| formula | symmetry | case | theory | remark | result | expt. |
|---|---|---|---|---|---|---|
| BiCl₂PrTe₂ | P4mm | +1% uniaxial strain along [110], other dimensions held | PBE+D3(BJ) | doubtful: the cells may be in different spin or electronic states, so their differences needn't come from the stated change | strain-induced change in total energy -19.75 meV/atom; σ (uniaxial, tension positive) 1.020 GPa | - |
| V2RuCoGe2 | Pmn21 | - | GGA-PBE | - | V/N 13.9 Å3/atom | - |
| HfGeN2 | P4/nmm | - | MACE-MPA-0 (machine-learned potential) | - | minimum optical phonon frequency ω_min at the Γ point (imaginary modes negative) -210.8 cm⁻¹ | - |
| K3Cl2Br | I4/mmm | - | GGA-PBEsol | - | V/N 32.0 Å3/atom | - |
| CuLi₂Mn₃O₈ | R3m | - | GGA-PBEsol | - | net magnetization 0.57 Bohr magnetons per atom | - |
| InO₆PSr₂ | P4/mmm | - | HSE | - | theoretical band gap Eg 1.57 eV | - |
| AgCuIn | R3m | - | DFT-LDA | doubtful | density of states N(E) averaged over approximately EF ± 0.2 eV 0.315 states/eV per atom | - |
| Mg3Zn3S5Se | P3m1 | -2.25% uniaxial strain along [11-20] | LAK | - | harmonic mean of the directional hole effective masses 0.518 m_e | - |
| Mo₃ReS₈ | P6̄m2 | - | rev-vdW-DF2 | doubtful: it includes the strain energy of another functional's geometry | ΔEf -0.90 eV/atom | - |
| AgSe₂V | R3̄m | - | GGA-PBEsol | not the ground state | ΔEf -0.33 eV/atom | - |
| CsCu2Br3 | Cmcm | - | HSEsol | - | theoretical band gap Eg 3.25 eV | optical gap 3.89 eV (powder, photoluminescence excitation peak at room temperature) |
| K₂O₆SnW | P4/mmm | - | GGA-PBE | doubtful: it includes the strain energy of another functional's geometry | ΔEf -1.84 eV/atom | - |